DFT results

HSE06 predicts that CeCmO4 (space group R-3m) has a calculated least direct gap of 0.53 eV.
a learned potential, on slabs that it relaxed and DFT didn't predicts that Mg4IrGeB2 (space group I4/mcm) (face: (0 0 1)) has a mean surface energy of the equilibrium shape, from slabs that a learned potential relaxed and DFT didn't of 1.18 J/m², a share of the equilibrium shape on its main form of face, from slabs that a learned potential relaxed and DFT didn't of 49 %, a flatness of the equilibrium shape, from slabs that a learned potential relaxed and DFT didn't of 1.48, an elongation of the equilibrium shape, from slabs that a learned potential relaxed and DFT didn't of 1, a sphericity of the equilibrium shape, from slabs that a learned potential relaxed and DFT didn't of 0.93 and a share of the equilibrium shape on {001}, from slabs that a learned potential relaxed and DFT didn't of 17 %.
r2SCAN predicts that Li2Al7O2N6F (space group I-4m2) has a volume of 10.3 Å³ per atom.
r2SCAN gives indium phosphate (space group Imma) a bulk modulus of 100 GPa. Experiment gives InPO4 (Cmcm) a bulk modulus of 97 GPa (powder, synchrotron XRD in a diamond anvil cell).
r²SCAN with the RPA's correction predicts that a neutral missing oxygen atom in ScAl(BO3)2 (space group R-3) has an energy of a vacancy of O with the RPA's correction of 7.09 eV.
r2SCAN gives HP3-silicon disulfide a bulk modulus of 30 GPa.
r2SCAN gives In2Ti6N7 (indium titanium nitride) (space group P-3m1) a formation energy of -1.55 eV per atom.
r2SCAN predicts that Ta2NbN3 (tantalum niobium nitride) (space group P-62m) has a volume of 11.4 Å³ per atom.
r²SCAN+rVV10 predicts that B3 magnesium telluride has a volume of 33.4 Å³ per atom. Experimentally, MgTe (P63mc) has a volume of 33.00 Å³/atom (diffraction).
HSE06 gives Hg7In2Se8S2 (space group P-4) a calculated band gap of 1.08 eV.
r²SCAN+rVV10 predicts that silicon sesquioxide (space group R-3) has a density of 2.27 g/cm³, an energy above competing phases of 194 meV/atom and a cohesive energy of 6.19 eV/atom.
r2SCAN predicts that ErMo15C8 (erbium molybdenum carbide) (space group P1) has a formation energy of -0.14 eV per atom.
HSEsol gives Ba24In15BiP32 (barium indium bismuth phosphide) (space group P1) a magnetic moment of 0.00 μB per atom.
r²SCAN+rVV10 predicts that In2SbAs (space group Pna21) has a volume of 31.9 Å³ per atom.
r2SCAN predicts that K2Zn2O3 (space group P21/c) has a magnetic moment of 0.00 μB per atom.
r2SCAN gives SrSc8Mg23 intermetallic (space group P4/mmm) a formation energy of -0.01 eV per atom.
r2SCAN gives Ta4Co3Au2 (space group I4/mmm) a bulk modulus of 200 GPa.
r2SCAN predicts that Cu2Ti5O11 (copper titanium oxide) (space group P-1) has a formation energy of -2.79 eV per atom.
r²SCAN+rVV10 predicts that AgGa5Se8 (silver gallium selenide) (space group P1) has a calculated least direct gap of 1.47 eV.
r2SCAN gives Ba2TaNbO5N (space group P4/nmm) a bulk modulus of 186 GPa.
HSE06 gives LiMgInTeO6 (space group Pna21) a calculated least direct gap of 3.75 eV.
r2SCAN predicts that potassium bismuth sulfide (space group C2/m) has a density of 4.85 g/cm³, an energy above competing phases of 59 meV/atom and a cohesive energy of 3.13 eV/atom.
r2SCAN predicts that the (012) surface of AlHfF7 (aluminum hafnium fluoride) (space group P21/c) has a surface energy of 0.85 J/m².
r2SCAN gives the (02-1) surface of Ca2Zr3O8 (calcium zirconium oxide) (space group P-1) an ionization energy of 5.89 eV.
r²SCAN+rVV10 gives Ta2WMo2O14 (tantalum tungsten molybdenum oxide) (space group P1) a magnetic moment of 0.00 μB per atom.
r²SCAN+U predicts that a neutral O vacancy in NiTeO3 (space group P6322) (O-rich) has a formation energy of 3.28 eV.
r²SCAN+rVV10 predicts that KHf2Se4 (space group Pnma) has a magnetic moment of 0.00 μB per atom.
r2SCAN predicts that Ni3InC (nickel indium carbide) (space group Cmcm) has a shear modulus of 61 GPa and a Young's modulus of 161 GPa.
r2SCAN predicts that the (201) surface of Co2ScO2(BO3) (space group Pbam) has a surface energy of 0.98 J/m².
r2SCAN predicts that Tl2InTi15O12Te6 (space group P4/mmm) has a volume of 17.2 Å³ per atom.
r2SCAN predicts that the (0001) surface of Ti2BN (space group R-3m) has a work function of 4.84 eV.
r²SCAN, against HSE06's band edges gives lithium at the zinc position in NaZn2AlO4 (sodium zinc aluminum oxide) (space group Pmn21) a defect's acceptor level, above the valence-band top of 1.35 eV and a defect's deepest level, from the nearer band edge of 1.35 eV.